TiHfCN (P4/mmm, #123) / r²SCAN / DOS within ~0.2 eV of E_F: 0.295 states/eV per atom / average Fermi velocity: 6.772 10⁵ m/s
Li₆In₅Al (P3m1, #156) / LDA (remark: doubtful: it includes the strain energy of another functional's geometry) / E_f: -0.31 eV/atom
L10 NiFe (P4/mmm), +1% uniaxial strain along [001] / EAM (force field) (remark: without LO-TO splitting) / maximum zone-center phonon frequency (no LO-TO splitting): 293 cm^-1
alpha-SnO (P4/nmm, #129), uniaxial strain ε = +2.4% along [001] / PBE+D3(BJ) / average volume per atom: 17.8 Å³ per atom [experiment: unstrained SnO (P4/nmm): volume = 17.48 Å³/atom (diffraction)]
HfSnP₂I₂ (Pm, #6) / PBE+D3(BJ) / average volume per atom: 27.6 Å³ per atom
InGaAlSb3 (P3m1), -3.6% biaxial strain in the (0001) plane / r2SCAN+rVV10 / calculated lowest direct band-gap energy E_dir: 0.414 eV
RuCuAl₄ (P4/mmm, #123), +1.5% isotropic strain within the (110) plane / PBEsol / out-of-plane strain ε_⊥ for the (110) orientation: -1.491 %
ordered Hf₀.₅Zr₀.₅O₂ (I4̄m2, #119) / PBE / G_H: 44.94 GPa / Young's modulus (Voigt–Reuss–Hill average): 124.4 GPa / elastic tensor component C11: 331.3 GPa / elastic tensor component C12: 101.8 GPa / elastic tensor component C13: 136.3 GPa
TiO2 (Pbcn), on the lattice of SnO2 / r2SCANh / calculated lowest direct band-gap energy E_dir: 3.395 eV [experiment: unstrained TiO2 (anatase, I41/amd): smallest direct gap = 3.98 eV (experiment quoted from earlier work)]
rock-salt ZrN / SCAN (remark: doubtful: it includes the strain energy of another functional's geometry) / E − E(P63/mmc): -41.08 meV/atom
rock-salt GaAs / LDA / DOS within ~0.2 eV of E_F: 0.579 states/eV per atom / average Fermi velocity: 9.464 10⁵ m/s
tetragonal WSi2 (I4/mmm) / r²SCAN (remark: without LO-TO splitting) / maximum zone-center phonon frequency (no LO-TO splitting): 456 cm^-1 [experiment: WSi2 (I4/mmm): highest zone-centre phonon = 450 cm⁻¹ (film, Raman scattering)]
CuAlSiSe₄ (I4̄, #82), +3% biaxial strain in (001), no Poisson relaxation / PET-OMat-S (machine-learned potential) (remark: without LO-TO splitting) / maximum zone-center phonon frequency (no LO-TO splitting): 380 cm^-1
ordered Hf₀.₂₅Zr₀.₇₅O₂ (Amm2, #38), -0.5% isotropic strain within the (010) plane / HSE06@PBE / calculated lowest direct band-gap energy E_dir: 6.241 eV
CaZn3O4 (Amm2) / MACE-MPA-0+D3(BJ) (machine-learned potential) / E_f: -1.89 eV/atom
ordered Sn₀.₁₂₅Si₀.₈₇₅ (Amm2, #38), -1% isotropic strain within the (001) plane / PBEsol (remark: doubtful: differences from other cells or methods may come from unequal k-meshes, smearings or other settings) / lowest optical-branch frequency at the BZ center (negative for an imaginary mode): 51.13 cm^-1
Mo2Te3S, sheet / rSCAN (remark: doubtful) / VBM depth below vacuum: 5.42 eV
ordered Hf₀.₅Zr₀.₅Se₂, 2D sheet, same cell size and shape as HfZrS₄ / PBEsol / E_vac − E_F: 5.21 eV
InGaSeTe (R3m, #160) / LDA / elastic tensor component C33: 32.21 GPa / elastic tensor component C44: 10.44 GPa / isotropic Poisson ratio (VRH): 0.258
LaSb₂As₃ (P6̄m2, #187), +0.75% isotropic strain within the (101̄0) plane / LDA (remark: doubtful) / DOS within ~0.2 eV of E_F: 0.389 states/eV per atom
LaCuOSe (P4/nmm, #129) / r²SCAN / E_f: -2.26 eV/atom
B4 MgO, +0.75% isotropic strain within the (0001) plane / PBE / average volume per atom: 12.2 Å³ per atom [experiment: unstrained MgO (Fm-3m): volume = 9.34 Å³/atom (diffraction)]
NaSnN (P6₃mc, #186), uniaxial strain ε = -1% along [0001] / HSE06@PBE / calculated bandgap: 1.76 eV
layered hexagonal ScN / LDA (remark: doubtful) / one-third of the trace of the high-frequency dielectric tensor: 8.486 / directionally averaged long-wavelength refractive index: 2.913 [experiment: ScN (Fm-3m): electronic permittivity = 8.3 (film, spectroscopic ellipsometry), refractive index = 2.46]